DFT results

Q: What does r2SCAN give for the Y-Pd-Al compound YPd5Al2 in I4/mmm, #139?
A: The energy of formation is -1.0 eV/atom.

Task: estimate the SevenNet-l3i5+D3(BJ) (machine-learned potential) result for the potassium lanthanum zirconium oxide KLaZr2O6 in C2/m, #12.
Answer: bulk modulus 70 GPa

Task: estimate the r²SCAN+SOC result for ordered Zr0.5Hf0.5Ga2 in P6/mmm, #191.
Answer: density of states within about 0.2 eV of the Fermi level 0.161 states/eV per atom

Q: What does r2SCAN give for the lead tungsten oxide Pb3WO6 in Fm-3m, #225 (at p = 6 GPa)?
A: The lattice constant a is 8.479 Å, the density is 9.822 g/cm³, the mean distance to the nearest neighbour is 2.167 Å, the shortest distance from Pb to its first shell of neighbours is 2.336 Å, the longest distance from Pb to its first shell of neighbours is 3.006 Å and the change in volume is -4.398 %.

Q: What does LDA give for the indium aluminum antimonide InAl6Sb7 in R3, #146 (lattice fixed to that of InGa6Sb7)?
A: The hole mass (harmonic mean over directions) is 0.171 m_e.

When unstrained SiO2 (P3121) is measured, the volume is 12.58 Å³/atom (diffraction).
Task: estimate the BKS (force field) result for SiO2 in Ia-3d, #230 (-1.5% (111) biaxial strain).
Answer: volume 17 Å³/atom

Q: What does HSE06 give for ordered SrYO2I0.5Br0.5 in P4mm, #99?
A: The computed smallest direct gap is 3.960 eV.

Q: What does r²SCAN+SOC give for PoSe3 in Im-3m, #229 (+2.25% (001) biaxial strain)?
A: The density of states within about 0.2 eV of the Fermi level is 0.541 states/eV per atom and the mean Fermi velocity is 10.78 10⁵ m/s.